Simulation summary

MACE-MPA-0 (machine-learned potential) run on germanium dioxide (C2/c, no. 15) finished: formation enthalpy = -1.8 eV per atom; vs experiment: GeO2 (quartz type, P3121): formation enthalpy = -131.7 kcal/mol
HSE06 run on Pt₃Pd₃Ag₃In₂Ga (Cmm2, no. 35) finished: density of electronic states g(E) within roughly 0.4 eV on either side of the Fermi level = 0.243 states/eV per atom
PET-OMAD-S (machine-learned potential) run on Hg3MgS2Se2 (Cmm2) finished: formation enthalpy = -0.5 eV per atom
MACE-MPA-0 (machine-learned potential) run on RuPdGaAl (F-43m, no. 216) finished: polycrystalline P-wave velocity = 5.600 km s⁻¹, polycrystalline transverse sound velocity = 2.766 km s⁻¹, θD^el = 384.8 K
HSE06 run on CdGaSbSe (R3m, no. 160), -3% (0001) biaxial strain finished: calculated bandgap = 0.8 eV
PBEsol run on HfNi₂P₂ (P-3m1, no. 164) finished: modulus of rigidity (Hill average) = 70.58 GPa, E_VRH = 187.4 GPa, elastic constant C11 = 274.0 GPa, elastic constant C12 = 115.0 GPa, elastic constant C13 = 144.7 GPa, elastic constant C33 = 275.9 GPa
PBEsol run on RbTcF₆ (Fm-3m, no. 225), +3% (110) biaxial strain finished: calculated bandgap = 0.0 eV
HSE06 run on Mn₂CoGa (F-43m, no. 216), +1.2% (001) biaxial strain finished: lowest zone-center optical phonon frequency (negative if imaginary) = 140.9 cm-1
HISS run on Mg₂CdSc₆In₃ (C2/m, no. 12), +1.2% (100) biaxial strain finished: volume = 23 Å³/atom
r²SCAN+D3(BJ) run on LiYCl₄ (C2/m, no. 12), +2% uniaxial deformation along [010] (remark: without LO-TO splitting) finished: highest-frequency Γ mode without LO–TO splitting = 309 cm-1
PBEsol+D3(BJ) run on MgHg₂ZnS₄ (R3m, no. 160) finished: formation enthalpy = -0.7 eV per atom
HSE06 run on Ag2ZnSnS3Se (P1) finished: formation enthalpy = -0.5 eV per atom
PBEsol run on HgS (R3m) (remark: without LO-TO splitting) finished: highest-frequency Γ mode without LO–TO splitting = 280 cm-1; vs experiment: HgS (P3121): highest zone-centre phonon = 342 cm⁻¹ (Raman and infrared spectroscopy)
LDA run on CsKOsO₄ (I-4, no. 82) (remark: doubtful: it includes the strain energy of another functional's geometry) finished: formation enthalpy = -1.5 eV per atom
MS1 run on Al4As2PSb (I-4) finished: volume = 24 Å³/atom
HSE06+BSE run on MgZnSi2N4 (I-4) finished: BSE refractive index at 589 nm = 2.209
HSEsol run on Cd₅SSe₃Te (R3m, no. 160) finished: calculated minimum direct energy gap = 0.746 eV
rVV10 run on HfZrSe₃Te (P3m1, no. 156), +1% (0001) biaxial strain finished: density of electronic states g(E) within roughly 0.2 eV on either side of the Fermi level = 0.184 states/eV per atom, strain energy per atom = 1.631 meV atom⁻¹, mean in-plane stress σ∥ (positive = tensile) = 1.033 GPa
PBEsol run on silica (I-4, no. 82) finished: formation enthalpy = -2.9 eV per atom; vs experiment: SiO2 (crII): formation enthalpy = -910.7 kJ/mol (298.15 K)
r2SCAN run on Na₂H₂Cl₃F (Pm, no. 6) finished: volume = 19 Å³/atom
Stillinger-Weber (force field) run on Cd3Hg2S5 (I-4m2) finished: volume = 25 Å³/atom
PBEsol run on Cs₅H₃F₂ (C2/m, no. 12), +1.2% (001) biaxial strain finished: ε(0) = 11
MACE-MPA-0 (machine-learned potential) run on MnCo2Al4 (R-3m) (remark: not the ground state) finished: lowest zone-center optical phonon frequency (negative if imaginary) = 128.7 cm-1
PET-OMAD-S (machine-learned potential) run on IrNi (P4/mmm, no. 123) finished: volume = 12 Å³/atom
PET-MAD-S 1.6 (machine-learned potential) run on Ag₃Cu (I4/mmm, no. 139) finished: elastic constant C44 = 65.00 GPa, Poisson's ratio νH in the Hill approximation = 0.312
MGGAC run on Sc₂AlN₃ (Pmmm, no. 47) finished: electron band mass = 0.30 m0
PBEsol run on CuAlSiSe₄ (I-4, no. 82) finished: modulus of rigidity (Hill average) = 29.34 GPa, E_VRH = 73.01 GPa, elastic constant C11 = 72.96 GPa, elastic constant C12 = 35.10 GPa, elastic constant C13 = 34.96 GPa
LDA run on InGa₄Sb₅ (Imm2, no. 44) (remark: doubtful: it includes the strain energy of another functional's geometry) finished: formation enthalpy = -0.1 eV per atom
HSE06 run on rock-salt BaO (Fm-3m), +0.5% biaxial strain in the (001) plane finished: calculated minimum direct energy gap = 3.241 eV; vs experiment: unstrained BaO (NaCl type, Fm-3m): smallest direct gap = 3.98 eV (single crystal, 2 K, direct gap at X point)
PBEsol run on Sc8CoIr (P-1) finished: density of electronic states g(E) within roughly 0.4 eV on either side of the Fermi level = 1.153 states/eV per atom, modulus of rigidity (Hill average) = 27.57 GPa, E_VRH = 72.90 GPa, maximum zone-centre phonon frequency ω_max of the modelled cell = 259.6 cm-1, ΔE_mix vs. I4/m Sc₄Co and I4/m Sc₄Ir = -0.964 meV atom⁻¹, Poisson's ratio νH in the Hill approximation = 0.322
r2SCAN run on full-Heusler Co₂FeAl, -1.2% uniaxial deformation along [001] finished: net spin moment = 1.3 Bohr magnetons per atom; vs experiment: unstrained Co2FeAl (Heusler, Fm-3m): saturation moment per atom = 1.24 μB
HSE06 run on RbScTe₂ (R-3m, no. 166) finished: volume = 34 Å³/atom